Crystal & Symmetry & Method & V/N [Å³ per atom] & lab value \\
\hline
Sr$_{2}$Si$_{5}$N$_{8}$ & Pmn2$_{1}$, No. 31 & vdW-DF-cx & 12.2 & - \\
V2C & Pbcn & HSE06 hybrid DFT & 10.5 & volume 10.99 Å³/atom (diffraction) \\
monoclinic NaSbS2 & C2/c & vdW-DF3-opt2 & 23.5 & NaSbS2 (P-1): volume 23.95 Å³/atom (diffraction) \\
tetragonal TlSe & I4/mcm & revPBE+D3 & 27.9 & volume 28.02 Å³/atom (diffraction) \\
cubic Hf$_{3}$N$_{4}$ & I$\bar{4}$3d, No. 220 & rev-vdW-DF2 & 10.7 & volume 10.75 Å³/atom (diffraction) \\
scheelite-type LiLuF$_{4}$ & - & vdW-DF3-opt2 & 11.6 & - \\
half-Heusler TiCoSn & - & B3LYP & 18.2 & volume 17.97 Å³/atom (diffraction) \\
Cr$_{2}$(SO$_{4}$)$_{3}$ & R$\bar{3}$, No. 148 & vdW-DF-cx & 12.3 & volume 12.30 Å³/atom (diffraction) \\
yellow-phase CsPbI$_{3}$ & - & DFT (PBE) & 48.5 & volume 44.51 Å³/atom (295 K, diffraction) \\
LuSi & Cmcm, No. 63 & rev-vdW-DF2 & 19.8 & - \\
LiOH & P4/nmm, No. 129 & optB88-vdW & 8.9 & volume 9.08 Å³/atom (diffraction) \\
LiMgVO4 & Cmcm & r²SCAN+D4 & 10.6 & volume 10.80 Å³/atom (293 K, diffraction) \\
LuCo$_{3}$ & R$\bar{3}$m, No. 166 & r2SCAN meta-GGA & 14.0 & - \\
β-K$_{2}$CrO$_{4}$ & - & MS2 & 16.7 & volume 16.84 Å³/atom (diffraction) \\
type-I clathrate K$_{4}$Si$_{23}$ & - & r2SCAN meta-GGA & 20.2 & volume 20.24 Å³/atom (diffraction) \\
SbTeI & C2/m & DFT (PBEsol) & 34.4 & volume 34.63 Å³/atom (diffraction) \\
orthorhombic LiCuVO$_{4}$ & - & PBE0 & 10.2 & volume 10.29 Å³/atom (diffraction) \\
L12 CoPt$_{3}$ & - & revPBE+D3 & 14.0 & volume 14.06 Å³/atom (diffraction) \\
orthorhombic NdGaO$_{3}$ & - & BLYP & 12.4 & volume 11.44 Å³/atom (diffraction) \\
CsCuZrS3 & Cmcm & optB86b-vdW & 23.5 & - \\
cubic perovskite KTaO$_{3}$ & - & SCAN & 12.6 & volume 12.69 Å³/atom (298 K, diffraction) \\
delta-HfN & - & r²SCAN0 & 11.5 & volume 11.53 Å³/atom (diffraction) \\
Cu3Au-type PdCu$_{3}$ & - & SCAN & 12.3 & volume 12.56 Å³/atom (diffraction) \\
Zn$_{2}$P$_{2}$S$_{6}$ & C2/m, No. 12 & r²SCAN0 & 20.7 & - \\